compound & symmetry & system & theory & remark & result & experimental value \\
\hline
GaB$_2$N$_3$ & No. 44 & (100) face, 4.1-Å-thick slab & rSCAN & - & ionization potential 5.89 eV & - \\
Cs$_2$AuCuO$_2$ & No. 12 & - & DFT (PBEsol) & - & shortest distance between two atoms 1.810 Å & - \\
WMoSi4 & P4/mmm & (110) surface, 6.8 Å film & DFT (PBEsol) & - & surface energy 2.47 J/m² & - \\
Sc$_3$InGa$_2$Al$_2$O$_{12}$ & No. 146 & - & DFT (PBE) & doubtful & hole mass (harmonic mean over directions) 2.616 m_e & - \\
monoclinic yttrium oxide & No. 12 & - & DFT (PBE) & - & computed smallest direct gap 4.249 eV & Y2O3 (Ia-3): band gap = 5.6 eV (approximate) \\
HZO (HfZrO$_4$) & No. 4 & (001) face, 5.3-Å-thick slab & DFT (PBEsol) & - & electron affinity 1.00 eV & - \\
RuRh$_3$ & No. 221 & - & r2SCAN meta-GGA & - & bulk modulus 297 GPa & - \\
BiSbSeTe2 & R3m & sheet, 1 layer & PBE+D3 & doubtful & electron affinity 4.39 eV & - \\
TiNbCo$_4$ & No. 216 & neutral titanium-on-niobium antisite, 24-site supercell & DFT (PBEsol) & - & density of states within about 0.4 eV of the Fermi level 1.441 states/eV per atom; spin polarisation near the Fermi level -6.14 %; largest spin moment on one atom 0.234 μB & - \\
C54-titanium disilicide & - & (001) face, 10.6-Å-thick slab & DFT (PBEsol) & - & work function 3.75 eV & TiSi2 (Fddd): work function = 4 eV \\
RbNa$_2$BO$_3$ & No. 59 & substitutional hydrogen impurity at the oxygen site (5-fold site), 16.7% H doping & DFT-LDA & doubtful & computed widest gap near the Fermi level 1.616 eV & - \\
TiSnSe4 & P2/m & sheet, 2 layers & DFT-LDA & - & density of states within about 0.2 eV of the Fermi level 0.234 states/eV per atom & - \\
Ti$_3$Se$_4$ & No. 176 & - & WC & - & density of states within about 0.4 eV of the Fermi level 0.623 states/eV per atom & - \\
CuAu-type copper indium sulfide & - & substitutional zinc impurity at the copper site, 1 of 8 replaced & r2SCAN+rVV10 & doubtful: it includes the strain energy of another functional's geometry & substitution energy 0.23 eV & - \\
SnSi$_3$ & No. 115 & substitutional antimony impurity at the tin site, 1 of 8 replaced & r2SCAN meta-GGA & - & lattice constant a 4.025 Å; lattice constant c 5.761 Å; mean distance from the doped site to its 4 nearest neighbours 2.594 Å; change in volume per atom -0.247 % & - \\
cubic antiperovskite Ca$_3$NP & - & - & MACE-MPA-0 (machine-learned potential) & - & bulk modulus 69 GPa & - \\
Ru$_2$ClBr$_5$ & No. 38 & substitutional sulfur impurity at the bromine site (site 3 of 3), 20% S doping & LAK & - & density of states within about 0.4 eV of the Fermi level 0.579 states/eV per atom & - \\
WSiC2 & P3m1 & B substituting for C (next to 4 Si), 1 in 16 & r2SCAN meta-GGA & - & density of states within about 0.4 eV of the Fermi level 0.263 states/eV per atom & - \\
ScCu2InO4 & P-3m1 & neutral Sc vacancy, 32-atom cell & DFT (PBEsol) & doubtful & net spin moment of the cell 3 μB; largest spin moment on one atom 0.220 μB & - \\
In4TeSe2S & R3m & neutral In vacancy (site 3 of 4), 32-atom cell & PBE+D3 & doubtful & net spin moment of the cell 0.006 μB; largest spin moment on one atom 0.001 μB & - \\
Ta6C5Si & - & (100) film, about 10 Å thick ({110} on the underlying cubic axes) & DFT (PBE) & - & computed band gap 0.00 eV & - \\
Si$_4$C$_3$Ge & No. 25 & - & DFT-LDA & - & density of states within about 0.4 eV of the Fermi level 0.113 states/eV per atom & - \\
Bi$_2$Sb$_2$SeTe$_5$ & No. 6 & - & PBE+D3(BJ) & - & lattice constant a 7.438 Å; lattice constant b 4.294 Å; lattice constant c 10.23 Å; density 7.207 g/cm³; mean distance to the nearest neighbour 2.969 Å; β of the conventional cell 103.7 ° & - \\
LiC & No. 71 & substitutional magnesium impurity at the lithium site, 6.25% Mg doping, -1.5% biaxial strain in the (100) plane & PBE+D3 & - & computed widest gap near the Fermi level 3.000 eV; computed gap between filled and empty levels 0.000 eV & - \\
Ta$_4$NbN$_5$ & No. 187 & - & DFT (PBEsol) & - & lattice constant a 2.926 Å; lattice constant c 14.34 Å & - \\
B$_4$SbAs$_3$ & No. 215 & - & PET-OMAD-S (machine-learned potential) & - & energy of formation 0.12 eV per atom & - \\
InGaZnO4 & R3m & neutral Ga-on-In antisite, 28-atom cell, from the pure elements & DFT (PBEsol) & - & defect formation energy -0.27 eV & - \\
Mg3Zn3Al4N8 & C2 & - & DFT (PBEsol) & doubtful & hole mass (harmonic mean over directions) 1.153 m_e & - \\
orthorhombic GeS & Pnma & sheet, 3 layers & rev-vdW-DF2 & - & electron affinity 3.78 eV & GeS (Pnma): electron affinity = 4.11 eV (photoemission ionisation energy minus band gap) \\
ScAl$_3$O$_6$ & No. 146 & substitutional zinc impurity at the scandium site, 1 of 4 replaced & DFT (PBEsol) & - & lattice constant a 4.908 Å; lattice constant c 13.22 Å; mean distance from the doped site to its 6 nearest neighbours 2.098 Å; change in volume per atom -0.585 % & - \\
BaPtP & P213 & - & DFT (PBEsol) & - & density of states within about 0.4 eV of the Fermi level 0.404 states/eV per atom & - \\
MoSeTe & No. 8 & nanosheet, N = 3 layers & DFT-LDA & doubtful & ionization potential 4.46 eV & - \\